DFT results

At the hybrid DFT (HSE06) level, D03 triiron aluminide (ε = -3.6% along [111], all other strain components zero) (remark: doubtful: the cells may be in different spin or electronic states, so their differences needn't come from the stated change) shows a density of states within about 0.2 eV of the Fermi level of 0.397 states/eV per atom, a spin polarisation near the Fermi level of -39.42 %, a largest spin moment on one atom of 2.938 μB, an energy relative to the unstrained cell of 3.932 meV/atom and a uniaxial stress, positive in tension of -6.122 GPa. Measurements on unstrained Fe3Al (DO3, Fm-3m) find an ordered moment of 2.16 μB (for Fe, 298 K, Fe_II site (8 Fe neighbours), spin moment, neutron diffraction).
According to HSEsol, orthorhombic Gd2B3C2 [Cmmm] has a density of states within about 0.2 eV of the Fermi level of 0.221 states/eV per atom, a spin polarisation near the Fermi level of 11.36 % and a largest spin moment on one atom of 7.054 μB.
According to DFT (r2SCAN), rhombohedral V3Cr2 [R-3m] has a density of states within about 0.2 eV of the Fermi level of 0.858 states/eV per atom.
At the DFT (LDA) level, Au3Sn [Fm-3m] shows a density of states within about 0.2 eV of the Fermi level of 0.208 states/eV per atom and a mean Fermi velocity of 11.07 10⁵ m/s.
At the BEEF-vdW level, monoclinic TaTi2Se6 [C2/m] (biaxial ε∥ = -2.4%, (001) plane) shows a density of states within about 0.2 eV of the Fermi level of 0.466 states/eV per atom, an energy relative to the unstrained cell of 5.007 meV/atom and a mean in-plane stress, positive in tension of -1.306 GPa.
At the optB88-vdW level, theta-TaN [P-6m2] (+6.75% shear strain between [1-100] and [11-20]) shows a density of states within about 0.2 eV of the Fermi level of 0.036 states/eV per atom.
At the DFT-PBEsol level, orthorhombic FeNi5 [Pmmm] shows a density of states within about 0.2 eV of the Fermi level of 1.149 states/eV per atom, a spin polarisation near the Fermi level of -70.41 % and a largest spin moment on one atom of 2.637 μB.
According to WC, hexagonal ErAgIn [P-62m] has a density of states within about 0.2 eV of the Fermi level of 6.194 states/eV per atom, a spin polarisation near the Fermi level of -88.48 % and a largest spin moment on one atom of 2.457 μB.
At the DFT (LDA) level, YSiGe [P63/mmc] (remark: doubtful) shows a density of states within about 0.2 eV of the Fermi level of 0.492 states/eV per atom.
At the r2SCAN+D3(BJ) level, rhombohedral V2CAs2 [R-3m] (biaxial ε∥ = +1.5%, (0001) plane) (remark: doubtful: the average over energy may be far from the value at the Fermi level itself, and can even change the other way) shows a density of states within about 0.2 eV of the Fermi level of 0.601 states/eV per atom.
At the DFT-PBEsol level, orthorhombic YCoIr4 [Cmmm] (at p = 2.5 GPa) shows a density of states within about 0.2 eV of the Fermi level of 1.313 states/eV per atom.
At the DFT (r2SCAN) level, Ta4W5 [C2/m] shows a density of states within about 0.2 eV of the Fermi level of 0.590 states/eV per atom.
According to r2SCAN+rVV10, tetragonal PdNiSi [P4/nmm] has a density of states within about 0.2 eV of the Fermi level of 0.129 states/eV per atom.
According to DFT (LDA), orthorhombic Ta5Mo [Cmmm] (at p = 4 GPa) has a density of states within about 0.2 eV of the Fermi level of 1.117 states/eV per atom.
At the DFT-PBEsol level, AuCu3-type uranium trialuminide (remark: not the ground state) shows a density of states within about 0.2 eV of the Fermi level of 1.435 states/eV per atom, a spin polarisation near the Fermi level of 47.58 % and a largest spin moment on one atom of 1.754 μB.
According to optPBE-vdW, monoclinic SeTe [C2/m] (biaxial ε∥ = -1%, (001) plane) has a density of states within about 0.2 eV of the Fermi level of 0.312 states/eV per atom, a mean Fermi velocity of 7.502 10⁵ m/s, an energy relative to the unstrained cell of 1.061 meV/atom and a mean in-plane stress, positive in tension of -0.542 GPa.
At the HISS level, cubic TaFe4Zn [F-43m] shows a density of states within about 0.2 eV of the Fermi level of 0.415 states/eV per atom, a spin polarisation near the Fermi level of -27.96 % and a largest spin moment on one atom of 3.062 μB.
At the DFT-PBEsol level, tetragonal Mg2HfPb [P4/mmm] shows a density of states within about 0.2 eV of the Fermi level of 0.455 states/eV per atom and a mean Fermi velocity of 5.983 10⁵ m/s.
At the SCAN+rVV10 level, rhombohedral BaCa2Ag2Ga2 [R-3m] shows a density of states within about 0.2 eV of the Fermi level of 0.795 states/eV per atom.
According to DFT (r2SCAN), tetragonal MnFe2PtNi4 [P4/mmm] has a density of states within about 0.2 eV of the Fermi level of 0.599 states/eV per atom, a spin polarisation near the Fermi level of -50.76 %, a largest spin moment on one atom of 3.612 μB and an orbital moment of the most magnetic element of 0.011 μB.
At the DFT (r2SCAN) level, hcp Ni [P63/mmc] shows a density of states within about 0.2 eV of the Fermi level of 1.521 states/eV per atom, a mean Fermi velocity of 2.572 10⁵ m/s, a spin polarisation near the Fermi level of -80.94 % and a largest spin moment on one atom of 0.747 μB. Measurements on Ni (Fm-3m) find an ordered moment of 0.6 μB (for Ni, reduced to saturation at 0 K).
At the DFT (LDA) level, orthorhombic YGe3 [Cmcm] (biaxial ε∥ = +2%, (100) plane) shows a density of states within about 0.2 eV of the Fermi level of 0.340 states/eV per atom.
According to DFT-PBEsol, tetragonal CrCo2CuN [P4/mmm] (lattice parameters set to CrCo2PdN values) has a density of states within about 0.2 eV of the Fermi level of 0.881 states/eV per atom, a spin polarisation near the Fermi level of -23.31 %, a largest spin moment on one atom of 1.831 μB, a magnetocrystalline anisotropy (positive for an easy axis) of -0.048 meV/atom, a magnetocrystalline anisotropy per volume (positive for an easy axis) of -0.728 MJ/m³ and an orbital moment of the most magnetic element of -0.015 μB.
At the rev-vdW-DF2 level, tetragonal InAl4N2P3 [I-4m2] (lattice parameters set to GaAl4N2P3 values) shows a density of states within about 0.2 eV of the Fermi level of 0.093 states/eV per atom.